We ran HSE06 on B3 ZnO (under uniaxial strain of -2.4% in the [110] direction) and found that its calculated band gap is 2.34 eV. As measured, unstrained ZnO (zinc blende, F-43m) has a band gap of 3.27 eV. We ran r2SCAN on monoclinic potassium lanthanum terbium sulfide K$_3$LaTb$_2$S$_6$ (No. 12) and found that its formation energy is -2.22 eV per atom. When orthorhombic tungsten rhodium oxide WRhO$_4$ (No. 65) is calculated with PBEsol, the density is 9.009 g/cm³, the mean distance to the nearest neighbour is 1.952 Å, the lattice constant a is 6.511 Å, the lattice constant b is 6.676 Å, the lattice constant c is 2.974 Å and the mean distance from the Rh site to its 6 nearest neighbours is 2.010 Å. We ran PBEsol on tetragonal cadmium mercury telluride CdHgTe$_2$ (No. 115) (remark: without LO-TO splitting) and found that its highest zone-center phonon frequency is 146 cm⁻¹. We ran r2SCAN on PbSiN2 (I-42d) and found that its formation energy is -0.44 eV per atom. When tetragonal strontium calcium antimonide SrCaSb (No. 139) (6 GPa) is calculated with LDA+SOC, the volume is 28.1 Å³ per atom. We ran OFR2 on tetragonal lanthanum oxide LaO$_2$ (No. 139) (at the lattice parameters of LaN$_2$) and found that its density of states within about 0.2 eV of the Fermi level is 0.264 states/eV per atom and its mean Fermi velocity is 7.631 10⁵ m/s. We ran rVV10 on trigonal calcium technetium oxide CaTc$_2$O$_8$ (No. 164) (remark: doubtful) and found that its hole mass (harmonic mean over directions) is 3.154 m_e. When trigonal indium cadmium bismuth chloride InCdBiCl$_6$ (No. 149) is calculated with PET-OMAD-S (machine-learned potential), the lowest optical phonon at the zone centre (negative if imaginary) is 31.93 cm⁻¹. When face-centered cubic Ir ((111)-plane biaxial strain: -1.6%) is calculated with HSEsol, the calculated band gap is 0.00 eV. As measured, unstrained Ir (Fm-3m) has a band gap of 0 eV (a metal, no gap). When AgGa5S4Se4 (P-42m) is calculated with r2SCAN+D3(BJ)-ATM, the mean electron effective mass is 0.21 electron masses. When tetragonal Ga$_2$MgSiN$_4$ (No. 121) is calculated with r2SCAN, the lattice constant a is 4.538 Å, the lattice constant c is 8.505 Å, the density is 4.700 g/cm³ and the mean distance to the nearest neighbour is 1.841 Å. When YScO3 (R3c) is calculated with LDA, the volume is 12.2 Å³ per atom. We ran r2SCAN+D3(BJ) on cubic Ba$_3$NF$_3$ (No. 221) and found that its volume is 23.7 Å³ per atom. When tetragonal SnMg$_4$SiO$_8$ (No. 82) is calculated with MACE-MPA-0 (machine-learned potential) (remark: without LO-TO splitting), the highest zone-center phonon frequency is 818 cm⁻¹. We ran r2SCAN on monoclinic MgCd$_2$Sc$_6$In$_3$ intermetallic (No. 12) and found that its density is 5.384 g/cm³, its mean distance to the nearest neighbour is 3.031 Å, its lattice constant a is 10.00 Å, its lattice constant b is 7.094 Å, its lattice constant c is 7.884 Å and its β of the conventional cell is 107.8 °. When monoclinic calcium phosphide CaP$_2$ (No. 11) is calculated with MACE-MPA-0 (machine-learned potential), the formation energy is -0.73 eV per atom. We ran r2SCAN on monoclinic ScSO (No. 8) and found that its highest zone-centre vibration of the computed cell is 667.1 cm⁻¹. When SrTa2O6 (P4/mmm) is calculated with PBEsol (remark: without LO-TO splitting), the highest zone-center phonon frequency is 899 cm⁻¹. We ran HSE06 on trigonal hafnium tungsten vanadium nitride HfW$_4$VN$_6$ (No. 156) (remark: not the ground state; doubtful) and found that its calculated band gap is 0.00 eV. When XeBr2 (I4/mmm) is calculated with revPBE0, the calculated band gap is 4.22 eV. When cubic CsRbKBi intermetallic (No. 216) (at the lattice parameters of CsRbKSb) is calculated with HSE06, the calculated smallest direct gap is 1.101 eV. When hexagonal InTi$_4$SiN$_2$ (No. 187) is calculated with PET-OMat-S (machine-learned potential), the volume is 13.5 Å³ per atom. We ran PET-MAD-S 1.6 (machine-learned potential) on AgZrSe2 (P-3m1) and found that its volume is 21.6 Å³ per atom. When gamma′-Ni3Al (Pm-3m) is calculated with WC, the density of states within about 0.2 eV of the Fermi level is 1.079 states/eV per atom, the mean Fermi velocity is 2.173 10⁵ m/s, the spin polarisation near the Fermi level is -17.59 % and the largest spin moment on one atom is 0.148 μB. When Ni3Al (Pm-3m) is measured, the ordered moment is 0.075 μB (cubic Cu3Au type (L1_2), for Ni, magnetisation). We ran MS0 on tetragonal Cu$_3$PS$_4$ (No. 121) and found that its volume is 17.1 Å³ per atom. Experiment gives Cu3PS4 (Pmn21) a volume of 17.52 Å³/atom (diffraction). We ran PBEsol on hexagonal scandium copper silicide ScCuSi (No. 194) ((0001)-plane biaxial strain: +0.8%) and found that its volume is 15.5 Å³ per atom. We ran mBEEF on rhombohedral SrSiF$_6$ (No. 148) and found that its volume is 17.3 Å³ per atom. When tetragonal CuAg$_2$SiTe$_4$ (No. 121) is calculated with r2SCAN, the lattice constant a is 5.937 Å, the lattice constant c is 13.03 Å, the density is 5.914 g/cm³, the mean distance to the nearest neighbour is 2.606 Å, the shortest distance from Si to its first shell of neighbours is 2.553 Å and the longest distance from Si to its first shell of neighbours is 2.553 Å. We ran r2SCAN on NaKZnS2 (P3m1) and found that its hole mass (harmonic mean over directions) is 2.060 m_e. When trigonal Al$_2$In$_4$PSb$_5$ (No. 156) is calculated with r2SCAN, the density is 5.050 g/cm³, the mean distance to the nearest neighbour is 2.703 Å, the lattice constant a is 4.450 Å, the lattice constant c is 22.11 Å and the mean distance from the In site to its 4 nearest neighbours is 2.778 Å. When In4AlPBi4 (I-4m2) is calculated with PET-OMAD-S (machine-learned potential), the shear modulus (Hill average) is 16.70 GPa, the Young's modulus (Hill average) is 44.04 GPa, the elastic constant C11 is 64.93 GPa, the elastic constant C12 is 22.38 GPa, the elastic constant C13 is 33.64 GPa and the elastic constant C33 is 54.56 GPa.